Li2VBeH6 in P-1, No. 2 was studied in r²SCAN, where its lead of parallel spins over the best other order equals -396 meV per magnetic atom. Cs2Ag3HfF12 in R-3m, No. 166 was studied in r²SCAN, where its volume equals 19.2 Å³ per atom. Rb2BaCdBi2 in Pmc21 was studied in HSE, where its calculated band gap equals 0.21 eV. Within DFT-LDA, bismuth dioxide in C2/c, No. 15 is found to have a magnetic moment of 0.00 μB per atom. Ba2PbCl6 in P31c was studied in r2SCAN+rVV10, where its calculated band gap equals 4.15 eV. Within r2SCAN+rVV10, Cs2AgAsCl6 in P4mm, No. 99 is found to have a magnetic moment of 0.00 μB per atom. Within GGA-PBE, TaV2Co3Sb3 in Imm2, No. 44 is found to have a magnetic moment of 0.33 μB per atom. Within r2SCAN+U, Li3Ni4F18 in P321, No. 150 is found to have a largest atomic moment of 1.88 μB, a magnetisation of 0.13 T, a size of the spin polarisation at Fermi level of 99 % and a lead of parallel spins over the best other order of 7 meV per magnetic atom. Within r2SCAN+rVV10, PbFCl-type bismuth oxybromide is found to have an exfoliation energy of 19.4 meV/Å². Within HSE, SnMo3S3 in P63/m is found to have a calculated band gap of 0.00 eV. WCoP in Pnma (compare: mixture) was studied in GGA-PBEsol, where its volume in PBEsol equals 11.85 Å³ per atom and its formation energy in PBEsol equals -0.559 eV per atom. Within r²SCAN, W15Pd3In2 in P4/mmm, No. 123 is found to have a magnetic moment of 0.00 μB per atom. Within DD-r2SCANH with spin-orbit coupling, Na2CdSe2 in P-3m1, No. 164 is found to have a calculated band gap of 1.95 eV. Within r2SCAN+U fit to orders, SrMn5O6 in P31m, No. 157 (transition: Néel) is found to have a Curie-Weiss temperature by the fit to orders of -658 K. CaNi4B in P6/mmm, No. 191 was studied in GGA-PBE, where its volume equals 12.6 Å³ per atom. As measured, CaNi4B (P6/mmm) has a volume of 12.68 Å³/atom (diffraction). Within r²SCAN, SrCaSi2N4 in Pc is found to have a density of 3.95 g/cm³, an energy above competing phases of 42 meV/atom and a cohesive energy of 5.42 eV/atom. Within PBEsol+DMFT at 600 K with a fixed double counting, dicobalt silicide in Pnma, No. 62 (double counting: fixed, kelvin: 600) is found to have a magnetic ions' share of the states at the poorer edge of the gap by DMFT, taken as 0 if there is no gap or a wide band sets it of 0.0 %. Within DD-RSH-CAM with spin-orbit coupling, LiInS2 in Cm is found to have a calculated band gap of 3.32 eV. When LiInS2 (orthorhombic wurtzite-type (beta-NaFeO2 type), Pna21) is measured, the band gap is 3.72 eV (single crystal, 80 K, optical absorption edge). Within r²SCAN, Zr3Bi2Te in P63/mmc, No. 194 (no spin) is found to have a bulk modulus of 85 GPa. Within r²SCAN, sodium chromium disulfide in Fd-3m, No. 227 is found to have a magnetic moment of 0.75 μB per atom. Within r²SCAN, GdBi2O4I in P4/mmm, No. 123 is found to have a formation energy of -2.06 eV per atom. Within r²SCAN, MgZr5 in R3m, No. 160 is found to have a volume of 23.0 Å³ per atom. Within r²SCAN, Na4SnSe4 in P-421c is found to have a volume of 27.0 Å³ per atom. Within r2SCAN+rVV10, rhenium tetrachloride in P2/c, No. 13 is found to have a density of 4.45 g/cm³, an energy above competing phases of 13 meV/atom and a cohesive energy of 3.53 eV/atom. MgFeF6 in P-1, No. 2 was studied in r2SCAN+U, where its formation energy equals -2.74 eV per atom. Within r2SCAN+U, SrLaVO4 in C2, No. 5 is found to have a formation energy of -3.22 eV per atom. rutile nickel fluoride in P42/mnm, No. 136 was studied in r²SCAN, where its volume equals 11.1 Å³ per atom. In experiments on it, the volume is 11.11 Å³/atom (diffraction). BeB2O4 in I-42d, No. 122 was studied in HSE, where its calculated band gap equals 9.62 eV. Within HSE06+D3, (PCl3)(BrCl) in Cm, No. 8 is found to have a calculated band gap of 3.74 eV. Within r2SCAN+rVV10, TiVO4 in P21, No. 4 is found to have a formation energy of -3.01 eV per atom. Within HSE, NaPS3 in Cm, No. 8 is found to have a calculated band gap of 1.05 eV. TlZrF5 in P21/c, No. 14 was studied in an optimally tuned hybrid (PBE-based), where its tuned share of exact exchange at short range equals 62.2 % and its spread of the Wannier function that it's tuned on equals 1.38 Å².